DFT results

Calculations on SrSc2PbO6 (P4/mmm) with DFT-PBEsol yield an atomic volume of 13.7 Å3/atom.
With PET-OMAD-S (machine-learned potential), we obtain for PtAlPb (Imma) an atomic volume of 19.2 Å3/atom.
With PBE+D3, we obtain for SnLi₂N₂ (P3̄m1, #164) (+1% uniaxial strain along [0001]) an atomic volume of 10.4 Å3/atom.
Calculations on MoHfNa₂O₆ (R3, #146) with DFT-PBEsol yield an atomic volume of 11.9 Å3/atom.
Calculations on Mn2PtPd5 (P4/mmm) (-0.8% biaxial strain in the (110) plane) with DFT-PBEsol yield an atomic volume of 14.2 Å3/atom.
With DFT-PBE, we obtain for NiIrGe₂ (Pmn2₁, #31) an atomic volume of 15.2 Å3/atom.
Calculations on rutile (TiO₂) (-0.8% uniaxial strain along [001]) with PBE+U yield an atomic volume of 10.9 Å3/atom. Measurements on unstrained TiO2 (P42/mnm) find a volume of 10.41 Å³/atom (diffraction).
With DFT (LDA), we obtain for Pt₆Ge₂Si (P6̄2m, #189) (-1% uniaxial strain along [1-100]) an atomic volume of 14.7 Å3/atom.
Calculations on ZnSnTe₂ (P6₃mc, #186) with DFT-PBE yield an atomic volume of 37.5 Å3/atom.
With PET-OMat-S (machine-learned potential), we obtain for Ni₃Ru₃WTi (Pmm2, #25) an atomic volume of 13.1 Å3/atom.
With DFT-PBEsol, we obtain for Co (Im-3m) an atomic volume of 10.6 Å3/atom. In the lab, Co (Fm-3m) shows a volume of 11.17 Å³/atom (diffraction).
With PET-OMAD-S (machine-learned potential), we obtain for AlNbTiC (P3̄m1, #164) (+3.6% uniaxial strain along [0001]) an atomic volume of 14.3 Å3/atom.